DFT results

## C12H12N2S2 (space group P-1), at 3 GPa
HSE06+D3 results
cell volume per atom: 8.9 Å^3/atom

## Cu2DySi2 (space group I4/mmm)
PBEsol results
cell volume per atom: 15.3 Å^3/atom

## FeRhNi4 (space group Amm2), -1% biaxial strain in the (001) plane
PBEsol results
cell volume per atom: 11.0 Å^3/atom

## Sn3Ti2S5Se5 (space group Cm), +4.5% biaxial strain in the (001) plane
r2SCAN+D3(BJ) results
cell volume per atom: 24.4 Å^3/atom

## AlCr2 (space group I4/mcm)
MACE-MPA-0 (machine-learned potential) results
cell volume per atom: 13.5 Å^3/atom

## Be2F3I (space group Cm), +1.5% uniaxial strain along [010]
rev-vdW-DF2 results
cell volume per atom: 19.2 Å^3/atom

## Ag2YMg (space group P6_3/mmc)
SOGGA11 results
cell volume per atom: 23.1 Å^3/atom

## Pb4SbAsBr2 (space group I-4m2)
r2SCAN results
cell volume per atom: 32.9 Å^3/atom

## cubic perovskite calcium tin oxide (space group Pm-3m)
PBEsol results
cell volume per atom: 13.0 Å^3/atom
experimental value: volume = 10.97 Å³/atom (diffraction)

## AgFeO4 (space group I-4), +1.6% biaxial strain in the (100) plane
MACE-MPA-0 (machine-learned potential) results
cell volume per atom: 16.5 Å^3/atom

## Au3FeTi4 (space group P4/mmm)
MACE-MPA-0 (machine-learned potential) results
cell volume per atom: 16.1 Å^3/atom

## zinc telluride (space group P6_422), -2.4% biaxial strain in the (11-20) plane
Stillinger-Weber (force field) results
remark: doubtful: it relaxed to a cell whose proportions differ from the given one's by over 8%
cell volume per atom: 26.9 Å^3/atom
experimental value: unstrained ZnTe (F-43m): volume = 28.22 Å³/atom (diffraction)

## TaS2H (space group R3m)
rVV10 results
cell volume per atom: 15.5 Å^3/atom

## GaPd5Zr (space group P4/mmm)
MACE-MPA-0 (machine-learned potential) results
cell volume per atom: 16.6 Å^3/atom

## In4NPAs2 (space group P3m1)
r2SCAN results
cell volume per atom: 24.4 Å^3/atom

## UPS (space group P4/nmm)
BEEF-vdW results
cell volume per atom: 19.6 Å^3/atom
experimental value: volume = 19.34 Å³/atom (diffraction)